At the B3LYP level, chalcopyrite CdSiAs₂ (I4̄2d) (+3% isotropic strain within the (001) plane) shows a calculated band gap Eg of 1.14 eV. Experimentally, unstrained CdSiAs2 (I-42d) has a band gap of 1.52 eV.
At the DFT (LDA) level, ordered Ge₀.₅Si₀.₅O₂ (Cmmm) shows a calculated band gap Eg of 3.40 eV.
According to DFT (PBEsol), MgZnO2 (R-3m) has a calculated band gap Eg of 2.55 eV. Measurements on MgZnO2 (alloy, P63mc) find a band gap of 4.5 eV (film).
At the HSE06@PBE level, SnGeO2 (P4/nmm) (+1.5% biaxial strain in the (001) plane) shows a calculated band gap Eg of 1.91 eV.
At the HSE06@PBE level, ordered Ga₀.₅Al₀.₅As₀.₅P₀.₅ (Pm) (-3% [010] uniaxial strain) shows a calculated band gap Eg of 1.58 eV.
At the DFT (r2SCAN) level, Li3Ag3Sn2 (Pmm2) (+1% biaxial strain in the (001) plane) shows a calculated band gap Eg of 0.00 eV.
At the GW (G0W0 from PBE) level, ZrSi2O6 (C2) shows a calculated band gap Eg of 7.54 eV.
At the DFT (PBE) level, TiSiO4 (F-43m) shows a calculated band gap Eg of 4.16 eV.
At the DFT (PBEsol) level, TiTaNb₂Co₈ (R3m) (+3% isotropic strain within the (0001) plane) shows a calculated band gap Eg of 0.00 eV.
At the DFT (LDA) level, Co3NiAl4 (R3) (-0.5% uniaxial strain along [11-20]) shows a calculated band gap Eg of 0.00 eV.
According to GW (G0W0 from PBEsol), anatase HfO₂ (under biaxial strain of +1% in the (001) plane, other dimensions fixed) has a calculated band gap Eg of 6.35 eV. When unstrained HfO2 (phase not stated) is measured, the band gap is 5.68 eV (approximate value).
At the PW91 level, pre-perovskite PbTiO3 (I4/m) (+1.2% biaxial strain in the (001) plane) shows a calculated band gap Eg of 2.28 eV.
According to HSE06@PBE, ordered SnS₁.₅Se₀.₅ (P3m1) (+2% isotropic strain within the (0001) plane) has a calculated band gap Eg of 1.06 eV.
According to GW (G0W0 from PBE), zinc-blende Si₀.₅Ge₀.₅ has a calculated band gap Eg of 1.03 eV. Experimentally, Si0.5Ge0.5 (alloy, amorphous) has an optical gap of 1.43 eV (film, hydrogenated a-Si,Ge:H, about 50 at.% Ge, magnetron sputtered, Tauc plot).
According to DFT (PBE), ordered Ga₀.₅Al₀.₅N (P3m1) (P3m1 chemical order, 12% hetero-pairs) has a calculated band gap Eg of 2.29 eV.
According to r2SCAN+D3(BJ), ordered SbSBr₀.₂₅I₀.₇₅ (Pm) (+1% [001] uniaxial strain, lateral dimensions fixed) has a calculated band gap Eg of 1.74 eV.